Calculated properties

[r2SCAN] zinc-blende gallium mononitride, uniaxial strain ∥ [111]: +3%, transverse dimensions constant: calculated smallest direct gap = 1.838 eV; vs expt.: unstrained GaN (zincblende, F-43m): band gap = 3.28 eV
[HSE06] CdN₂Si (I4̄2d): calculated band gap = 3.0 eV
[TASK] ordered In₀.₂₅Al₀.₇₅P₀.₂₅As₀.₇₅ (Pmm2), 8 GPa: calculated band gap = 2.0 eV
[BEEF-vdW] NaScSe₂ (P3̄m1): energy of formation = -1.6 eV/atom
[PBEsol] AgGeP (R3m): density of states within about 0.2 eV of the Fermi level = 0.331 states/eV per atom, mean Fermi velocity = 7.297 10⁵ m/s
[r2SCAN] AgInSnS4 (I-4): density = 4.362 g/cm³, mean distance to the nearest neighbour = 2.447 Å, lattice constant a = 5.731 Å, lattice constant c = 10.88 Å, mean distance from the S site to its 3 nearest neighbours = 2.488 Å; vs expt.: AgInSnS4 (spinel, Fd-3m): density = 4.923 g/cm³ (X-ray density)
[SevenNet-0 (machine-learned potential)] NiZnSi (Pmmm): lowest optical phonon at the zone centre (negative if imaginary) = 24.26 cm⁻¹
[PBEsol] CSnV₂ MAX phase: density of states within about 0.2 eV of the Fermi level = 0.738 states/eV per atom, shear modulus (Hill average) = 83.54 GPa, Young's modulus (Hill average) = 211.8 GPa, elastic constant C11 = 238.0 GPa, elastic constant C12 = 67.44 GPa, elastic constant C13 = 127.1 GPa
[r2SCAN] KInI2 (R3m): volume = 44 Å³/atom
[DD-r2SCANH] vacancy-ordered double perovskite rubidium hexabromotellurate(IV) (Fm3̄m): calculated band gap = 3.5 eV; vs expt.: optical gap = 2.19 eV (optical)
[rev-vdW-DF2] ordered Sr₀.₅Ca₀.₅CuSi (P4mm), cell parameters taken from SrCaIr₂Si₂: density of states within about 0.2 eV of the Fermi level = 0.520 states/eV per atom
[HSE06] Zr3C2 (P-3m1), +1.5% biaxial strain in the (11-20) plane: volume = 16 Å³/atom
[r2SCAN] InMg₃ (P6₃/mmc): density = 3.511 g/cm³, mean distance to the nearest neighbour = 3.148 Å, lattice constant a = 6.299 Å, lattice constant c = 5.169 Å, mean distance from the Mg site to its 12 nearest neighbours = 3.155 Å
[r2SCAN] ordered CaSn₀.₅Ge₀.₅Te₂ (P2/m): mean electron mass = 0.23 m_e
[r2SCAN+D3(BJ)-ATM] RbAuF6 (R-3) (remark: without LO-TO splitting): top optical phonon = 625 cm-1
[r2SCAN] ordered Mg₀.₂₅Zn₀.₇₅S₀.₂₅Te₀.₇₅ (R3m) (remark: without LO-TO splitting): top optical phonon = 327 cm-1
[r2SCAN] Ag₂Cu (P4/mmm): calculated band gap = 0.0 eV
[HSE06] Na2LiRhH6 (P-3m1), +0.8% biaxial strain in the (0001) plane: calculated smallest direct gap = 4.278 eV, energy relative to the unstrained cell = 0.272 meV/atom, mean in-plane stress, positive in tension = 0.468 GPa
[HSE06] BaBrH₃Sr (C2/m): calculated band gap = 3.0 eV
[HSE06] CaBeZn2S4 (P3m1): lowest optical phonon at the zone centre (negative if imaginary) = 20.31 cm⁻¹
[PBEsol+DMFT] TiW₃ (C2/m): largest lasting moment of a d shell in the paramagnet = 0.113 μB, largest instantaneous moment of a d shell = 1.585 μB, mass enhancement of the quasiparticles = 1.050
[LAK] NbRu3 (I4/mmm), on the lattice of NbAl3: density of states within about 0.2 eV of the Fermi level = 1.228 states/eV per atom, mean Fermi velocity = 3.842 10⁵ m/s
[PET-OMat-S (machine-learned potential)] ordered Hf₂Ta₀.₅Nb₀.₅C₃ (C2/m): energy of formation = -0.9 eV/atom
[PBEsol] Ba₄BiOP (I4mm): hole mass (harmonic mean over directions) = 0.223 m_e, shear modulus (Hill average) = 17.55 GPa, Young's modulus (Hill average) = 45.50 GPa, elastic constant C11 = 59.83 GPa, elastic constant C12 = 30.53 GPa
[N12-SX] rock-salt magnesium selenide (Fm3̄m): calculated band gap = 2.7 eV; vs expt.: MgSe (zincblende, F-43m): band gap = 4.0 eV
[PBEsol] Sc4PTe4 (C2/m): energy of formation = -1.3 eV/atom
[HSE06] CuOSeY (P4/nmm), 2.5 GPa: calculated band gap = 2.6 eV; vs expt.: CuOSeY (P4/nmm) at ambient pressure: optical gap = 2.58 eV (polycrystal, bulk)
[PBEsol] CoGeMn₂ (F4̄3m), uniaxial strain ∥ [001]: +1.5%, transverse dimensions constant (remark: doubtful): net moment = 0.8 μB/atom; vs expt.: unstrained CoGeMn2 (F-43m): saturation moment per atom = 0.7475 μB (polycrystal, 5 K, SQUID)
[WC] Sn8PbSi (I-4): density of states within about 0.2 eV of the Fermi level = 0.069 states/eV per atom
[HSE06] ordered Mg₁.₅Zn₀.₅Au (Cmmm) (remark: doubtful: it includes the strain energy of another functional's geometry): energy of formation = -0.4 eV/atom
[PBEsol] ordered Ba₀.₅Sr₀.₅Te (R3̄m), uniaxial [112̄0] strain of +3%: volume = 39 Å³/atom
[DD-r2SCANH] InAl2N3 (I-4m2), +3% uniaxial strain along [110], other dimensions held: calculated smallest direct gap = 3.191 eV